## ordered Zr0.25Hf0.75N (No. 12)
LDA results
theoretical band gap: 0.00 eV

## Pb2HfTiO6 (No. 160)
PBEsol+U results
theoretical band gap: 2.81 eV

## TiMoCo4 (No. 216)
revPBE results
theoretical band gap: 0.00 eV

## VReS4, ultrathin sheet, in the MoReS4 lattice
PBEsol results
theoretical band gap: 0.89 eV

## TaNbCo4 (P-6m2), -1.6% biaxial strain in the (0001) plane
PBE results
theoretical band gap: 0.00 eV

## Sr2SnS4 (No. 40), uniaxial strain ε = +2% along [100]
r2SCAN results
theoretical band gap: 3.04 eV

## WSeTe, ultrathin sheet, in-plane εxx = εyy = -1%
PBE0@PBE results
theoretical band gap: 2.59 eV

## cadmium metastannate (No. 155)
HSE06 results
theoretical band gap: 2.07 eV
experiment: CdSnO3 (Pnma): band gap = 3.0 eV (powder)

## GeSc2Se2Te2 (I-4m2), +1.6% biaxial strain in the (001) plane
HSE06 results
remark: doubtful: the step to a band edge, which was taken from another method's bands, may not hold here
theoretical band gap: 0.81 eV

## Hf3Ni2Si3 (No. 63), (001) biaxial strain, ε = -1%
PBEsol results
theoretical band gap: 0.00 eV

## TiSnO4 (Cmmm)
HSE06 results
theoretical band gap: 3.51 eV

## carbon (No. 227), under biaxial strain of +3.6% in the (001) plane, other dimensions fixed
vdW-DF-cx results
theoretical band gap: 3.08 eV
experiment: unstrained C (diamond, Fd-3m): band gap = 5.47 eV (300 K)

## ordered Sn0.0625Ge0.1875Si0.75 (No. 160)
r2SCAN results
remark: doubtful: the gap is so narrow that the bands may be crossed or inverted
theoretical band gap: 0.10 eV

## CaSn3Se2S2 (No. 123), (001) biaxial strain, ε = +2%
r2SCANh results
theoretical band gap: 0.00 eV

## AgP2BiSe6, ultrathin sheet, in-plane εxx = εyy = +1.5%
HSE06@PBE results
theoretical band gap: 2.27 eV

## Ge2SbPTe5 (No. 156)
PBEsol results
theoretical band gap: 0.00 eV

## HfTiZr2O8 (P-1), -1.5% biaxial strain in the (001) plane
PBEsol results
theoretical band gap: 2.51 eV

## rock-salt germanium carbide (No. 225), under biaxial strain of +3% in the (001) plane, other dimensions fixed
WC results
theoretical band gap: 0.00 eV

## PbSnGeTe4, sheet, +1.6% biaxial strain in its plane
PW91 results
theoretical band gap: 0.00 eV

## SnPtS2Se2 (No. 156), uniaxial strain ε = -1.2% along [1-100]
PW91 results
theoretical band gap: 0.29 eV

## lutetium tantalate (No. 115)
GW (G0W0 from PBE) results
remark: doubtful
theoretical band gap: 2.51 eV

## NaLiSe2 (P63/mmc)
HSE06@PBE results
theoretical band gap: 1.22 eV

## SrNi2As2 (No. 139), (001) biaxial strain, ε = +3%
PBEsol results
theoretical band gap: 0.00 eV
experiment: unstrained SrNi2As2 (I4/mmm): band gap = 0 eV (a metal, no gap)

## ordered SnS1.5Se0.5 (No. 156)
HSE06@PBE results
theoretical band gap: 1.25 eV